Simulation summary

TaAgAu₄ (space group P4/mmm) | r2SCAN meta-GGA | cell volume per atom: 17 Å^3/atom
HfPd₄Au₄ (space group I4/mmm) | r2SCAN meta-GGA | cell volume per atom: 16 Å^3/atom
Li₂NpSbTe₄ (space group P2/m) | r²SCAN+rVV10 | cell volume per atom: 29 Å^3/atom
LaAuSn (space group P6̄m2) | r2SCAN meta-GGA | cell volume per atom: 27 Å^3/atom
RuGe₂ (space group C2/m) | r2SCAN meta-GGA | cell volume per atom: 16 Å^3/atom
Ba4Sr (space group R-3m) | r2SCAN meta-GGA | cell volume per atom: 65 Å^3/atom
TiPt₂Zn (space group Pmmn) | r2SCAN meta-GGA | cell volume per atom: 15 Å^3/atom
TlFe(PO₄)₂ (space group C2/m) | r²SCAN+U | cell volume per atom: 12 Å^3/atom
C₄H₁₂I₃O₂S₂Tl (space group C2/c) | r²SCAN+rVV10 | cell volume per atom: 16 Å^3/atom; vs experimental value: volume 17.05 Å³/atom (298 K, diffraction)
RbZnSb (space group P6̄m2) | r²SCAN+rVV10 | cell volume per atom: 33 Å^3/atom
MnH₂P₃O₁₀·2H₂O (space group P2/c) | r²SCAN+U+rVV10 | cell volume per atom: 10 Å^3/atom
C₄H₇LiO₂ (space group P2₁/c) | r²SCAN+rVV10 | cell volume per atom: 9 Å^3/atom; vs experimental value: volume 9.52 Å³/atom (298 K, diffraction)